At the HSE06+D3(BJ) level, InGa$_3$S$_4$ in R3m (at 4 GPa) shows a calculated E$_g$^dir of 2.319 eV.
At the r2SCAN+D3(BJ) level, Zr$_4$S$_2$Se$_5$Te in P3m1 (-0.5% biaxial strain in the (0001) plane) shows a DOS near E$_F$ (about ±0.4 eV) of 0.191 states/eV per atom, a total energy per atom referenced to zero strain of 0.603 meV/atom and a half-trace of the in-plane stress tensor (compression negative) of -0.646 GPa.
According to HSE06 hybrid DFT, Y$_2$Ni$_3$ in Cmce has an atomic volume of 17.3 Å³ per atom.
At the r2SCAN meta-GGA level, Zr$_2$WTi$_2$C$_5$ in R-3m (at 16 GPa) shows an atomic volume of 10.7 Å³ per atom.
According to r2SCAN meta-GGA, Mn$_2$IrCo$_2$PdGa$_2$ in P-4m2 has a net magnetization of 1.19 Bohr magnetons per atom.
According to r2SCAN meta-GGA, Al8P7As in Fmm2 has a conduction-band effective mass of 0.32 m₀.
At the HSE12s level, V$_5$Se$_2$S$_2$ in C2/m (+1.2% biaxial strain in the (001) plane) shows a DOS near E$_F$ (about ±0.2 eV) of 0.407 states/eV per atom, a total energy per atom referenced to zero strain of 3.702 meV/atom and a half-trace of the in-plane stress tensor (compression negative) of 3.266 GPa.
According to r2SCAN meta-GGA, PbGaBO4 in Pnma has an a-axis length of 7.038 Å, a b lattice parameter of 5.918 Å, a c-axis lattice parameter of 8.263 Å, a crystallographic density D$_x$ of 6.788 g/cm³ and a nearest-neighbor distance averaged over all atoms of 1.665 Å. In experiments on PbGaBO4 (Pnma), a = 6.994, b = 5.893, c = 8.249 Å (299 K, diffraction, on the paper's own axes).
According to rev-vdW-DF2, PbZnTe$_2$ in Amm2 (remark: doubtful) has an average Fermi velocity of 4.860 10⁵ m/s.
According to r2SCAN meta-GGA, NaSnF$_2$I in P2$_1$/m has a directionally averaged hole effective mass (harmonic mean) of 1.245 m₀.
According to PBE0, Ba$_3$ZnAs$_2$O in P4/mmm (at 2 GPa) has a calculated VBM–CBM gap of 1.71 eV.
At the r2SCAN meta-GGA level, hafnium carbide (HfC) in Fm-3m (on the lattice of TiC) (remark: without LO-TO splitting) shows a highest Γ-point phonon frequency of 612 cm^-1.